WVGeSi3 (space group Cm) / PBEsol (remark: without LO-TO splitting) / ω_max(Γ): 408 cm⁻¹
In5AlN6 (space group Cmmm) / PET-OMat-S (machine-learned potential) (remark: without LO-TO splitting) / ω_max(Γ): 556 cm⁻¹
CaPdNiP2 (space group I-4m2), +3.6% uniaxial strain along [001] / PBEsol (remark: without LO-TO splitting) / ω_max(Γ): 371 cm⁻¹
AlN (space group R3m) / PBEsol (remark: without LO-TO splitting) / ω_max(Γ): 845 cm⁻¹ [experiment: AlN (F-43m): highest zone-centre phonon = 646 cm⁻¹ (film, infrared spectroscopic ellipsometry)]
InAlS3 (space group R3c), ε_[0001] = -4.5%, uniaxial / r2SCAN (remark: without LO-TO splitting) / ω_max(Γ): 387 cm⁻¹
ordered Cd0.25Hg0.75Te (space group I-42m) / CHGNet 0.3.0 (machine-learned potential) (remark: without LO-TO splitting) / ω_max(Γ): 116 cm⁻¹
cooperite (PtS), (100) plane strained biaxially by -4.5%, remaining dimensions unchanged / PET-MAD-S 1.6 (machine-learned potential) (remark: without LO-TO splitting) / ω_max(Γ): 563 cm⁻¹
zircon-type LuVO4 / SevenNet-0+D3(BJ) (machine-learned potential) (remark: without LO-TO splitting) / ω_max(Γ): 888 cm⁻¹ [experiment: highest zone-centre phonon = 900 cm⁻¹ (single crystal, polarized micro-Raman spectroscopy)]
BaYCuS3 (space group Cmcm), shear strain of +2.25% between the [001] and [010] directions / PBEsol (remark: without LO-TO splitting) / ω_max(Γ): 319 cm⁻¹
InGa3As3N (space group Pm), +3.6% axial strain along [001] at fixed cross-section / PBEsol (remark: without LO-TO splitting) / ω_max(Γ): 533 cm⁻¹
CaCu2Sn (space group R-3m) / PBEsol (remark: without LO-TO splitting) / ω_max(Γ): 209 cm⁻¹
Sc2IrCu (space group Fm-3m), (110) plane strained biaxially by +0.8% / r2SCAN (remark: without LO-TO splitting) / ω_max(Γ): 270 cm⁻¹
SiP (space group C2/m), ε_[010] = -1.5%, uniaxial / PET-MAD-S 1.6+D3(BJ) (machine-learned potential) (remark: without LO-TO splitting) / ω_max(Γ): 532 cm⁻¹ [experiment: unstrained SiP (Cmc21): highest zone-centre phonon = 554 cm⁻¹ (polarised Raman)]
AgInTe2 (space group I-42d), under 1 GPa / HSE06 (remark: without LO-TO splitting) / ω_max(Γ): 171 cm⁻¹ [experiment: AgInTe2 (I-42d) at ambient pressure: highest zone-centre phonon = 168 cm⁻¹ (far-infrared reflectivity)]
HfO2 (space group Pmn21) / PBEsol (remark: without LO-TO splitting) / ω_max(Γ): 681 cm⁻¹ [experiment: HfO2 (P21/c): highest zone-centre phonon = 773 cm⁻¹ (Raman scattering)]
BaSr3Sn4O12 (space group P4/mmm) / MACE-MPA-0 (machine-learned potential) (remark: without LO-TO splitting) / ω_max(Γ): 708 cm⁻¹
ordered Cd0.75Zn0.25Se (space group R3m), under 3 GPa / r2SCAN (remark: without LO-TO splitting) / ω_max(Γ): 237 cm⁻¹
SrCaMgAsSb (space group Cmc21) / LDA (remark: without LO-TO splitting) / ω_max(Γ): 279 cm⁻¹
CsNaK2I4 (space group P2/m) / r2SCAN (remark: without LO-TO splitting) / ω_max(Γ): 129 cm⁻¹
Mg2HgZnTe4 (space group Pmm2) / PET-OMAD-S (machine-learned potential) (remark: without LO-TO splitting) / ω_max(Γ): 258 cm⁻¹
CsNaMg2As2 (space group P4mm) / MACE-MPA-0 (machine-learned potential) (remark: without LO-TO splitting) / ω_max(Γ): 270 cm⁻¹
CoPdPt2N (space group P4/mmm), on the lattice of CoPdNi2N / HSE06 (remark: without LO-TO splitting) / ω_max(Γ): 722 cm⁻¹
Sb6S2Se2Te5 (space group C2/m) / r2SCAN+D3(BJ) (remark: without LO-TO splitting) / ω_max(Γ): 243 cm⁻¹
MoGa (space group Cmcm) / MACE-MPA-0 (machine-learned potential) (remark: without LO-TO splitting) / ω_max(Γ): 217 cm⁻¹